As4Se3 (R-3m); r2SCAN+D3(BJ); lattice parameter a 3.748 Å; c-axis length 39.44 Å; density 5.573 g cm⁻³; average distance from each atom to its closest neighbor 2.610 Å; shortest As nearest-neighbour distance 2.526 Å; longest As bond length in the first coordination shell 2.781 Å
PtRb2Se2 (Immm); r²SCAN; lattice parameter a 3.795 Å; b-axis lattice constant 7.641 Å; c-axis length 10.17 Å; density 5.898 g cm⁻³; average distance from each atom to its closest neighbor 2.892 Å; shortest Pt nearest-neighbour distance 2.498 Å
ZnPt2ScPr (F222); GGA-PBEsol; lattice parameter a 5.659 Å; b-axis lattice constant 5.662 Å; c-axis length 12.33 Å; density 10.79 g cm⁻³; average distance from each atom to its closest neighbor 2.751 Å; average distance from Pr to its 8 nearest neighbors 3.129 Å
Al2GaInP3As (Cm); r²SCAN; lattice parameter a 7.963 Å; b-axis lattice constant 7.974 Å; c-axis length 6.860 Å; density 3.797 g cm⁻³; average distance from each atom to its closest neighbor 2.400 Å; lattice angle β of the conventional cell 125.3 degrees
Ag3CoC6N6 (P-31m); r²SCAN (remark: doubtful: two programs disagree under PBEsol); lattice parameter a 6.658 Å; c-axis length 7.410 Å; vs experiment: a = 7.025, c = 7.102 Å (x-ray powder diffraction)
SnGe7C4 (P3m1), -0.5% uniaxial strain along [11-20]; r²SCAN; lattice parameter a 3.523 Å; c-axis length 17.83 Å; density 5.872 g cm⁻³; average distance from each atom to its closest neighbor 2.087 Å; shortest Ge nearest-neighbour distance 1.968 Å; longest Ge bond length in the first coordination shell 2.446 Å
PdSi (P4/nmm); GGA-PBEsol; lattice parameter a 3.341 Å; c-axis length 5.002 Å; density 8.001 g cm⁻³; average distance from each atom to its closest neighbor 2.461 Å; vs experiment: PdSi (MnP type, Pnma): density 7.693 g/cm³ (X-ray density)
ZnHgTi2O6 (R3); r²SCAN; lattice parameter a 5.204 Å; c-axis length 14.34 Å; density 6.778 g cm⁻³; average distance from each atom to its closest neighbor 1.935 Å; shortest Ti nearest-neighbour distance 1.880 Å; longest Ti bond length in the first coordination shell 2.090 Å
ScCuS2 (I-42d); r²SCAN; lattice parameter a 5.428 Å; c-axis length 11.33 Å; density 3.434 g cm⁻³; average distance from each atom to its closest neighbor 2.354 Å; shortest Cu nearest-neighbour distance 2.322 Å; longest Cu bond length in the first coordination shell 2.322 Å
Zr2SSe2Te (Pm); r2SCAN+D3(BJ); lattice parameter a 6.396 Å; b-axis lattice constant 3.804 Å; c-axis length 6.583 Å; density 5.186 g cm⁻³; average distance from each atom to its closest neighbor 2.657 Å; average distance from Zr to its 6 nearest neighbors 2.712 Å
SnCu2S3 (Imm2), (001) biaxial strain, ε = -2%; r²SCAN; lattice parameter a 3.799 Å; b-axis lattice constant 11.26 Å; c-axis length 5.520 Å; density 4.809 g cm⁻³; average distance from each atom to its closest neighbor 2.306 Å; shortest S nearest-neighbour distance 2.281 Å; vs experiment: unstrained SnCu2S3 (cubic, F-43m): density 4.68 g/cm³ (experimental, not X-ray)
Hf2Zr2CN3 (P3m1); r²SCAN; lattice parameter a 3.188 Å; c-axis length 10.98 Å; density 10.19 g cm⁻³; average distance from each atom to its closest neighbor 2.274 Å
TiBaP2S8 (P-3); HSE; lattice parameter a 5.947 Å; c-axis length 8.726 Å; density 3.129 g cm⁻³; average distance from each atom to its closest neighbor 2.188 Å; average distance from P to its 4 nearest neighbors 2.050 Å
Zn2Ni2Sr (Fmmm); r²SCAN; lattice parameter a 5.861 Å; b-axis lattice constant 5.853 Å; c-axis length 10.11 Å; density 6.430 g cm⁻³; average distance from each atom to its closest neighbor 2.565 Å; average distance from Ni to its 5 nearest neighbors 2.448 Å
SrSnO3 (Cmcm); r²SCAN; lattice parameter a 3.187 Å; b-axis lattice constant 10.78 Å; c-axis length 7.706 Å; density 6.381 g cm⁻³; average distance from each atom to its closest neighbor 2.169 Å; shortest Sr nearest-neighbour distance 2.490 Å; vs experiment: SrSnO3 (perovskite, Pnma): density 6.434 g/cm³ (from unit-cell volume)
Ga6P2AsSb3 (P3m1); r²SCAN; lattice parameter a 4.128 Å; c-axis length 20.21 Å; density 5.124 g cm⁻³; average distance from each atom to its closest neighbor 2.477 Å